SevenNet-l3i5 (machine-learned potential) gives Li₂AlF₆ (space group P3̄m1) an elastic constant C44 of 1.12 GPa and a Poisson's ratio (Hill average) of 0.377. Experiment gives unstrained PbS (Fm-3m) a band gap of 0.41 eV (powder, diffuse reflectance). HSE06 gives rock-salt PbS (-0.5% uniaxial deformation along [110]) a computed band gap of 0.82 eV. r²SCAN predicts that BeCd₂Hg₂Se₅ (space group I4̄m2) has a mean electron effective mass of 0.06 electron masses. PBEsol predicts that Ga4AlP3Sb2 (space group R3m) (on the lattice of Ga4AlAs3Sb2) has a lowest optical phonon at the zone centre (negative if imaginary) of 39.69 cm⁻¹. r²SCAN predicts that NbIrPb (space group F4̄3m) has a formation energy of -0.29 eV per atom. HSE06 predicts that TiTaPtAl₃ (space group Amm2) has a volume of 15.6 Å³ per atom. r²SCAN predicts that ZnO (-2% (101̄0) biaxial strain) has a lowest optical phonon at the zone centre (negative if imaginary) of 88.57 cm⁻¹. PBEsol gives ferruccite (NaBF4) (space group Cmcm) (at 4.5 GPa) a lowest optical phonon at the zone centre (negative if imaginary) of 30.05 cm⁻¹. revTPSS gives Ti₆C (space group Cmmm) a formation energy of -0.24 eV per atom. PBEsol predicts that Sr₆ZrO₈ (space group Fm3̄m) has a volume of 17.0 Å³ per atom. PBEsol predicts that BaZn₂Sn₃ (space group P6/mmm) has a shear modulus (Hill average) of 12.18 GPa, a Young's modulus (Hill average) of 33.64 GPa, an elastic constant C11 of 62.72 GPa, an elastic constant C12 of 40.75 GPa, an elastic constant C13 of 35.61 GPa and an elastic constant C33 of 75.94 GPa. optB88-vdW gives AuGaSSe (space group Cm) (on the lattice of InGaSSe) a computed band gap of 0.00 eV. MACE-MPA-0 (machine-learned potential) gives NbMoCuAl₅ (space group Pmm2) a bulk modulus of 155 GPa. DSH gives PbBrI (space group P2₁/m) a computed band gap of 3.84 eV. PET-MAD-S 1.6 (machine-learned potential) gives Li3MgSc4Pt4 (space group P-1) a bulk modulus of 89 GPa. MS-PBEl predicts that CaSnTe₂ (space group P4/mmm) has a formation energy of -0.99 eV per atom. rVV10 gives Sn₂BiSbTe₅ (space group R3m) an elastic constant C44 of 9.94 GPa and a Poisson's ratio (Hill average) of 0.321. rSCAN gives Co₂Al₃ (space group I4/mmm) a net magnetic moment of 0.23 μB per atom. When unstrained Se (hexagonal, P3121) is measured, the band gap is 1.77 eV. rVV10 gives trigonal Se (biaxially strained by -2.25% in the (101̄0) plane, cell otherwise fixed) a computed band gap of 0.66 eV. SOGGA11 gives Tl3TaS4 (space group I-43m) (remark: without LO-TO splitting) a highest zone-center phonon frequency of 418 cm⁻¹. rVV10 gives MgSbO2F (space group P21/m) (+2% uniaxial strain along [001]) (remark: without LO-TO splitting) a highest zone-center phonon frequency of 632 cm⁻¹. HSE06 predicts that La₂Pt (space group I4/mcm) (remark: without LO-TO splitting) has a highest zone-center phonon frequency of 121 cm⁻¹. r²SCAN gives PtF3 (space group R-3c) (remark: doubtful) a lattice constant a of 5.078 Å and a lattice constant c of 14.73 Å. SevenNet-l3i5 (machine-learned potential) gives CaIr₂SiGe (space group I4mm) a lowest optical phonon at the zone centre (negative if imaginary) of 112.9 cm⁻¹.